DFT results

PtPdSTe (R3m), on the lattice of PtNiSTe by rev-vdW-DF2 → density of states within about 0.2 eV of the Fermi level 0.592 states/eV per atom, mean Fermi velocity 5.468 10⁵ m/s
SnSiO4 (C2221), +2% biaxial strain in the (001) plane by PBEsol → mean electron effective mass 0.55 electron masses
SnGe3 (P-3m1), +1.6% biaxial strain in the (0001) plane by LDA (remark: without LO-TO splitting) → highest zone-center phonon frequency 272 cm⁻¹
F7Li2MnPt (Imma, No. 74) by PBE+U → largest spin moment on one atom 4.660 μB
MoNbNi6 (P-6m2, No. 187) by MACE-MPA-0 (machine-learned potential) → bulk modulus 217 GPa
Ge2HfSi2Ti (F222, No. 22) by PBEsol → density of states within about 0.2 eV of the Fermi level 0.347 states/eV per atom
BaCd2P2 (P-3m1), -2.4% biaxial strain in the (0001) plane by PBE (remark: doubtful) → mean electronic relative permittivity 12.01, long-wavelength refractive index (mean over directions) 3.465
WZrS2Se2 (Pm) by GFN1-xTB (tight binding) (remark: doubtful: it relaxed to a cell whose proportions differ from the given one's by over 8%) → volume 20.0 Å³ per atom
O4SnZr (P-3m1, No. 164), -1.5% biaxial strain in the (0001) plane by HSE06@PBE → computed band gap 3.92 eV
Mo2TiNbN4 (Pmmm) by LAK (remark: doubtful: it includes the strain energy of another functional's geometry) → formation energy -0.74 eV per atom
GeO6SnZn2 (R3, No. 146), +1.6% biaxial strain in the (10-10) plane, other dimensions held by rigid-ion Morse (force field) → energy relative to the unstrained cell 7.713 meV/atom, mean in-plane stress, positive in tension 7.274 GPa
W2Mo2Se5Te3 (P3m1) by optB88-vdW (remark: doubtful: the gap is so narrow that the bands may be inverted) → mean electron effective mass 0.85 electron masses
InGaAlN3 (P3m1) by rSCAN → hole mass (harmonic mean over directions) 0.608 m_e
FePdSi4 (R-3m, No. 166), -2.25% biaxial strain in the (0001) plane by r²SCAN (remark: doubtful) → energy relative to the unstrained cell 15.11 meV/atom
ilmenite-type MnO3Sn by PBEsol → volume 11.9 Å³ per atom [lab value: volume 12.02 Å³/atom (diffraction)]
Cd4SSe2Te (Pm, No. 6), +0.75% biaxial strain in the (010) plane by PBEsol → longest distance from Te to its first shell of neighbours 2.803 Å, strain normal to the (010) plane -0.776 %